Calculations on tetragonal Al₄P₂AsSb (space group I4̄) with GFN1-xTB (tight binding) yield a volume of 22.1 Å³ per atom.

With PET-OMat-S+D3(BJ) (machine-learned potential), we obtain for CaSrSi (space group Pnma) a volume of 28.9 Å³ per atom. In the lab, it shows a volume of 30.63 Å³/atom (diffraction).

Calculations on Ti4CN (space group I-4m2) with DFT-PBEsol yield a lattice constant a of 4.159 Å, a lattice constant c of 8.804 Å, a density of 4.744 g/cm³, a mean distance to the nearest neighbour of 2.057 Å and a mean distance from Ti to its 3 nearest neighbours of 2.075 Å.

Calculations on a sheet of InGaTe2 with PBE+D3(BJ) yield a lattice constant a of 4.181 Å, a mean distance to the nearest neighbour of 2.692 Å and a height between the outermost atoms of 5.323 Å.

With DFT (LDA), we obtain for rhombohedral ScBiO₃ (space group R3c) a volume of 13.2 Å³ per atom. In experiments on ScBiO3 (C2), the volume is 13.73 Å³/atom (diffraction).

With RPBE, we obtain for orthorhombic VTi₂ZrGe₄ (space group Pmmm) a formation energy of -0.35 eV per atom.

With optB88-vdW, we obtain for La2CF (space group R-3m) a density of states within about 0.4 eV of the Fermi level of 0.338 states/eV per atom.

Calculations on SnGeS2 (space group Cmc21) with DFT-PBEsol yield a density of 4.784 g/cm³, a mean distance to the nearest neighbour of 2.470 Å, a lattice constant a of 5.572 Å, a lattice constant b of 5.655 Å, a lattice constant c of 11.26 Å and a mean distance from S to its 6 nearest neighbours of 2.864 Å.

With DFT-PBEsol, we obtain for orthorhombic Zn₃Mg₃S₂Se₄ (space group Pmn2₁) (superlattice, 2/2 stacking) a computed band gap of 1.96 eV.

Calculations on orthorhombic TiNb₂HfSi₈ (space group Amm2) with DFT-PBEsol yield a formation energy of -0.57 eV per atom.

Calculations on rhombohedral Zr₃Hf₃C₂N₂ (space group R3̄) (superlattice, 2/2 stacking) with DFT-PBE yield a density of states within about 0.4 eV of the Fermi level of 0.580 states/eV per atom.

With AM05, we obtain for alpha-Ti (space group P6₃/mmc) a density of states within about 0.4 eV of the Fermi level of 1.195 states/eV per atom.

With DFT (LDA), we obtain for a sheet of InTe (two layers, parallel, Te over Te) a computed band gap of 1.09 eV.

With DFT-HSE06, we obtain for tetragonal TiSrO₃ (space group P4mm) a computed band gap of 3.27 eV. Experimentally, TiSrO3 (perovskite, Pm-3m) has a band gap of 3.25 eV (ellipsometry).

Calculations on hexagonal Zn₂La (space group P6/mmm) with DFT-PBEsol yield a density of states within about 0.4 eV of the Fermi level of 0.794 states/eV per atom.

Calculations on trigonal Zn₄TeSSe₂ (space group P3m1) (superlattice, 2/2 stacking) with PBE+D3 yield a hole mass (harmonic mean over directions) of 0.266 m_e.

With DFT-r2SCAN, we obtain for hexagonal LaGe₂ (space group P6/mmm) a lattice constant a of 4.411 Å, a lattice constant c of 4.301 Å, a density of 6.511 g/cm³, a mean distance to the nearest neighbour of 2.809 Å and a mean distance from La to its 12 nearest neighbours of 3.333 Å. Experiment gives LaGe2 (α-ThSi2 type, I41/amd) a density of 7.059 g/cm³ (pycnometric).

With rev-vdW-DF2, we obtain for orthorhombic Ta₂NbTiSi₈ (space group C222) (superlattice, 1/1 stacking) a density of states within about 0.4 eV of the Fermi level of 0.323 states/eV per atom.

Calculations on monoclinic NiPtPdTiSi₄ (space group Pm) (superlattice, 1/1 stacking) with DFT-PBE yield a mean distance from Pt to its 10 nearest neighbours of 2.681 Å and a mean distance from Pd to its 10 nearest neighbours of 2.661 Å.

With DFT-PBE, we obtain for Sr4TeSe3 (space group Pm-3m) (remark: doubtful) a computed band gap of 2.12 eV.

With DFT-r2SCAN, we obtain for orthorhombic ordered Zn₀.₅Cd₀.₅S (space group Pmmn) (superlattice, 2/2 stacking) a mean distance from Zn to its 6 nearest neighbours of 2.573 Å.

With DFT-r2SCAN, we obtain for tetragonal TiSiGe₂ (space group P4̄m2) (superlattice, 3/3 stacking) a density of states within about 0.4 eV of the Fermi level of 0.297 states/eV per atom.

With HSE06+D3(BJ), we obtain for a sheet of Bi2SSe2 (two layers, turned 180°, Se over Bi) a computed smallest direct gap of 1.038 eV.

Calculations on Zr2SiGeO8 (space group I-4) with SevenNet-l3i5 (machine-learned potential) yield a volume of 10.5 Å³ per atom.

Calculations on tetragonal ordered BaTe₀.₅Se₀.₅ (space group P4/nmm) (superlattice, 4/4 stacking) with DFT-PBEsol yield a hole mass (harmonic mean over directions) of 0.379 m_e.

Calculations on orthorhombic Ni₂Pt₂Co₂FeMn (space group Pmmm) (superlattice, 1/1 stacking) with DFT-PBE yield a volume of 12.6 Å³ per atom.

Calculations on a two-dimensional (2D) nanosheet of WSTe with DFT-PBE (remark: doubtful) yield an ionization energy of 4.31 eV.

Calculations on trigonal Cd₂AsCl (space group P3m1) with PET-MAD-S 1.6 (machine-learned potential) yield a volume of 29.4 Å³ per atom.

Calculations on monoclinic ZrHf₃SiCN₂ (space group Pm) (superlattice, 1/1 stacking) with LAK (remark: doubtful: it includes the strain energy of another functional's geometry) yield a formation energy of -1.05 eV per atom.

With GFN1-xTB (tight binding), we obtain for rhombohedral Pb₃SnTe₄ (space group R3m) a volume of 28.7 Å³ per atom.

Calculations on monoclinic ZrHfGeSiO₈ (space group P2) (superlattice, 2/2 stacking) with rSCAN (remark: doubtful) yield an electron effective mass of 3.05 electron masses.

Calculations on Sn4SSe3 (space group Pm) with rev-vdW-DF2 yield a mean distance from Sn to its 3 nearest neighbours of 2.781 Å.